{"formula": "Y6In2O", "sg": "Fm-3m, no. 225", "xc": "HSE06 hybrid DFT", "remark": "doubtful: it includes the strain energy of another functional's geometry", "energy of formation [eV per atom]": -0.97}
{"formula": "WFe3", "sg": "Pm-3m, no. 221", "xc": "GGA-PBEsol", "energy of formation [eV per atom]": -0.01}
{"formula": "InAsO4", "sg": "I41/amd", "xc": "r2SCAN meta-GGA", "static permittivity": 10.5}
{"formula": "Cd2HgSe3", "sg": "Imm2, no. 44", "xc": "r2SCAN meta-GGA", "volume [Å³ per atom]": 29.1}
{"formula": "Cs4AuCl3", "sg": "Pm-3m, no. 221", "xc": "N12-SX", "mean electron mass [electron masses]": 0.67}
{"formula": "YOBr", "sg": "R-3m, no. 166", "xc": "PBEsol+D3(BJ)", "volume [Å³ per atom]": 19.7}
{"formula": "MoTe2", "sg": "P-6m2, no. 187", "xc": "DFT-LDA", "remark": "doubtful: it includes the strain energy of another functional's geometry", "energy of formation [eV per atom]": -0.20, "experimental value": "MoTe2 (P21/m): formation enthalpy = -84 kJ/mol, or -0.2902 eV/atom (powder, 298.15 K, quoted from O'Hare and Hope)"}
{"formula": "Sr8RuIr3", "sg": "Pm-3m", "xc": "r2SCAN meta-GGA", "volume [Å³ per atom]": 31.4}
{"formula": "AgMg3Zn2", "sg": "Amm2, no. 38", "xc": "PBEsol+D3(BJ)", "volume [Å³ per atom]": 16.4}
{"formula": "Fe2Ni3", "sg": "I4/mmm, no. 139", "xc": "EAM (force field)", "remark": "without LO-TO splitting", "top optical phonon [cm⁻¹]": 291}
{"formula": "ZrTiGe2Si2", "sg": "C2/m, no. 12", "xc": "HSE06 hybrid DFT", "remark": "doubtful: it includes the strain energy of another functional's geometry", "energy of formation [eV per atom]": -0.29}
{"formula": "BeCdSn2Sb2As2", "sg": "Fmm2, no. 42", "xc": "GGA-PBEsol", "longitudinal speed of sound in a polycrystal [km/s]": 3.966, "transverse speed of sound in a polycrystal [km/s]": 2.172, "elastic Debye temperature [K]": 238.6}
{"formula": "Ba2AgAsO6", "sg": "I4/m", "xc": "SevenNet-l3i5 (machine-learned potential)", "remark": "doubtful: it relaxed to a cell whose proportions differ from the given one's by over 8%", "energy of formation [eV per atom]": -1.61}
{"formula": "half-Heusler HfPdSn", "xc": "DFT-LDA", "theoretical smallest direct gap [eV]": 1.263}
{"formula": "Sr2CoZnO2Se2", "sg": "P3m1, no. 156", "case": "-1% uniaxial strain along [11-20]", "xc": "PBEsol+DMFT", "remark": "not the ground state", "largest lasting moment of a d shell in the paramagnet [μB]": 2.837, "largest instantaneous moment of a d shell [μB]": 2.870}
{"formula": "Sr2CN2F2", "sg": "P-3m1", "case": "+0.5% uniaxial strain along [1-100]", "xc": "SevenNet-l3i5 (machine-learned potential)", "energy relative to the unstrained cell [meV/atom]": 0.088, "uniaxial stress, positive in tension [GPa]": 0.326}
{"formula": "BaCa3O4", "sg": "Cmmm, no. 65", "xc": "MACE-MPA-0 (machine-learned potential)", "highest zone-centre vibration of the computed cell [cm⁻¹]": 462.5}
{"formula": "HfPt", "sg": "P21/m, no. 11", "xc": "GGA-PBEsol", "remark": "doubtful: it relaxed to a cell whose proportions differ from the given one's by over 8%", "volume [Å³ per atom]": 18.3, "experimental value": "HfPt (Pm-3m): volume = 16.85 Å³/atom (diffraction)"}
{"formula": "Cd5SeTe4", "sg": "R3m, no. 160", "case": "-3% biaxial strain in the (0001) plane", "xc": "r2SCAN0", "theoretical band gap [eV]": 2.04, "experimental value": "unstrained Cd5SeTe4 (alloy, F-43m): band gap = 1.43 eV (photoluminescence)"}
{"formula": "ScInN2", "sg": "P4/nmm", "xc": "GGA-PBEsol", "volume [Å³ per atom]": 11.8}
{"formula": "Pd3CuAu2In6", "sg": "R-3, no. 148", "xc": "HSE06 hybrid DFT", "volume [Å³ per atom]": 20.9}
{"formula": "Cd2Zn3Te5", "sg": "I-4m2", "xc": "MACE-MPA-0 (machine-learned potential)", "volume [Å³ per atom]": 32.5}
{"formula": "CoPt2Si6", "sg": "P-3m1, no. 164", "xc": "PET-OMat-S (machine-learned potential)", "bulk modulus [GPa]": 150}
{"formula": "Be2SnSiAs4", "sg": "I-4", "case": "+0.8% biaxial strain in the (110) plane", "xc": "r2SCAN meta-GGA", "lowest optical phonon at the zone centre (negative if imaginary) [cm⁻¹]": 101.4}